First-principles data

## AuCdSb3 (space group I4mm)
rVV10 results
volume per atom: 27.7 Å3/atom

## BC8 C
PET-OMat-S (machine-learned potential) results
volume per atom: 5.6 Å3/atom
observed: C (Fd-3m): volume 5.67 Å³/atom (313 K, diffraction)

## InGa3Se2S2 (space group P3m1), +1% biaxial strain in the (0001) plane
DFT-LDA results
calculated lowest direct band-gap energy E_dir: 0.639 eV

## Ba₂HfPbO₆ (space group P4/mmm, No. 123)
GGA-PBE results
volume per atom: 15.6 Å3/atom

## Al2Ga2P3As (space group Pm), +1.6% uniaxial strain along [100]
GGA-PBE results
average electron effective mass: 0.26 mₑ

## FeCl₂ (space group Fm3̄m, No. 225)
rev-vdW-DF2 results
remark: not the ground state
magnetic moment per atom: 1.33 Bohr magnetons per atom
observed: FeCl2 (R-3m): saturation moment per atom 1.467 μB (single crystal, in a saturating field, 4.2 K, saturation magnetisation above the metamagnetic transition)

## 2H-AlN, pressure: 3 GPa
PW91 results
volume per atom: 10.5 Å3/atom
observed: AlN (P63mc) at ambient pressure: volume 10.43 Å³/atom (diffraction)

## In3N2Sb (space group I-4m2)
GGA-PBEsol results
mass density: 6.602 g/cm^3
average nearest-neighbor distance: 2.301 angstrom
length of lattice vector a: 3.739 angstrom
unit cell dimension c: 17.78 angstrom
average of the 4 shortest interatomic distances from the N site: 2.199 angstrom